PBEsol gives orthorhombic Sr2BiNbO6 [Amm2, No. 38] a ΔE_f of -2.4 eV/atom. PBEsol gives TaW2 [Fmmm] (+0.75% uniaxial strain along [010]) a near-Fermi-level density of states (DOS, window half-width ≈ 0.2 eV) of 0.461 states/eV per atom and a mean Fermi velocity ⟨v_F⟩ of 7.544 10⁵ m/s. Measurements on ZnF2 (P42/mnm) find a volume of 11.56 Å³/atom (293 K, diffraction). PBE+D3(BJ) gives orthorhombic ZnF2 (zinc(II) fluoride) [Pbcn, No. 60] a cell volume per atom of 12 Å^3/atom. LDA gives rhombohedral Cs2Sc2SO3 [R-3m, No. 166] a ΔE_f of -2.6 eV/atom. PBEsol gives rhombohedral Fe2Co4PbSi [R-3m, No. 166] (biaxially strained by +1% in the (0001) plane) a near-Fermi-level density of states (DOS, window half-width ≈ 0.2 eV) of 0.675 states/eV per atom, a DOS spin polarization near E_F of -30.86 % and a largest local magnetic moment (spin contribution) of 2.757 μ_B. LDA gives Fe2Co3PtNi2 [Pmmm] (remark: doubtful: it includes the strain energy of another functional's geometry) a ΔE_f of -0.1 eV/atom. PBE gives trigonal Pt2NiSi6 [P-3m1, No. 164] a mass density of 7.327 g/cm^3, an average nearest-neighbor distance of 2.423 angstrom, a lattice parameter a of 4.049 angstrom, a cell length c of 9.856 angstrom and a mean distance d_avg of the 8 nearest atoms from the Pt site of 2.507 angstrom. HSE06 gives monoclinic ZnGaS2Cl [P2/m, No. 10] a calculated direct gap E_g,dir of 1.910 eV.